compound & symmetry & case & method & result & measured \\
\hline
MoGe2 & Pnma & -1.5% biaxial strain in the (001) plane & GGA-PBEsol & lattice parameter a 6.227 angstrom; b 3.383 angstrom; c 8.622 angstrom; density 8.820 g/cm³; average distance from each atom to its closest neighbor 2.562 angstrom; minimum first-shell coordination distance d_min of Mo 2.569 angstrom & MoGe2 (Pnma): a = 6.343, b = 3.451, c = 8.582 Å (diffraction, on the paper's own axes); unstrained MoGe2 (β, MoSi2 type, I4/mmm): density 8.91 g/cm³ (X-ray) \\
barium lead fluoride BaPbF4 & P4/nmm, No. 129 & - & r²SCAN+D3(BJ) & lattice parameter a 4.536 angstrom; c 9.968 angstrom; density 6.810 g/cm³; average distance from each atom to its closest neighbor 2.379 angstrom & - \\